DFT results

* antiperovskite Sr3SnO (Pm-3m), +3% shear strain between [110] and [001]: SOGGA11-X computed smallest direct gap 1.446 eV, energy relative to the unstrained cell 3.402 meV/atom, shear stress 1.332 GPa
* ordered LuIn0.5Ga0.5CO (P3m1): HLE17 computed smallest direct gap 1.795 eV
* ordered Ba0.5Ca0.5HfO3 (P4/mmm): LC-ωPBE computed smallest direct gap 10.84 eV
* HfLaO6P (P312): HSE06 computed smallest direct gap 5.082 eV, hole mass (harmonic mean over directions) 1.151 m_e
* C12H12N2S2 (P-1), at 3 GPa: HSE06+D3 computed smallest direct gap 3.440 eV
* Cs2F5In (P4/mmm), (001) biaxial strain, ε = -1.5%: PBEsol computed smallest direct gap 5.096 eV
* YAu3O6 (C2/m): mBJ computed smallest direct gap 1.821 eV
* C6H10S2 (P21/c), (001) biaxial strain, ε = -1.5%: HISS computed smallest direct gap 5.224 eV, hole mass (harmonic mean over directions) 1.266 m_e
* ordered In0.2Ga0.8P0.2Sb0.8 (I-4): r²SCAN0 computed smallest direct gap 1.626 eV
* Rb2Se5 (C2/m), constrained to the K2Se5 lattice: MGGAC computed smallest direct gap 1.849 eV
* Au5Cl4F (I4/mmm): mBJ computed smallest direct gap 1.899 eV
* Ba2In2O5 (barium indium oxide) (Ima2), uniaxially strained by -2% along [010]: HSE06 computed smallest direct gap 2.156 eV; vs experimental value: Ba2In2O5 (Ima2): optical gap 2.94 eV (at an unstated temperature, by diffuse reflectance spectroscopy, on a polycrystal)